First-principles data

manganese diboride (P6/mmm, #191), +1.6% biaxial strain in the (0001) plane, other dimensions held
functional: PBEsol
average DOS within approximately ±0.4 eV of the Fermi level: 0.251 states/eV per atom
largest local spin magnetic moment μ_spin: 2.194 μB
strain energy: 8.513 meV per atom
mean in-plane stress σ∥ (positive = tensile): 11.09 GPa
experiment: unstrained MnB2 (P6/mmm): ordered moment 2.6 μB (for Mn, 77 K)

ScPb2NbO6 (Amm2, #38), -1% biaxial strain in the (001) plane
functional: PBE0
calculated direct gap Eg,dir: 4.486 eV
experiment: unstrained ScPb2NbO6 (alloy, Pm-3m): band gap 3.2 eV (optical absorption edge)

Hf3SnO8 (Amm2, #38)
functional: HSE06@PBE
calculated bandgap: 4.66 eV

KLaSn2O6 (P4/mmm)
functional: MACE-MPA-0+D3(BJ) (machine-learned potential)
G_Hill: 85.72 GPa
isotropic Young's modulus in the Voigt–Reuss–Hill (VRH) scheme: 217.8 GPa
C11: 289.4 GPa
C12: 77.64 GPa
C13: 98.19 GPa
C33: 299.4 GPa

Mo4SeTe7 (Pm, #6), -0.8% biaxial strain in the (001) plane
functional: rev-vdW-DF2
mean atomic volume: 24.5 Å³/atom

SnGe2SiO8 (Pmmm)
functional: rigid-ion Morse (force field)
mean atomic volume: 9.8 Å³/atom

beta-tin monoselenide (Cmcm, #63), -0.8% uniaxial strain along [001]
functional: LDA
remark: doubtful: the k-points may have missed a band edge, or a crossing of bands
calculated bandgap: 0.34 eV
experiment: SnSe (Pnma): band gap 0.92 eV (single crystal, grown by chemical vapour transport)

TaWCo4 (F-43m), spins alternating (001) planes
functional: PW91
remark: doubtful: it includes the strain energy of another functional's geometry
ΔE vs. the FM-initialized calculation: 3.90 meV per Co atom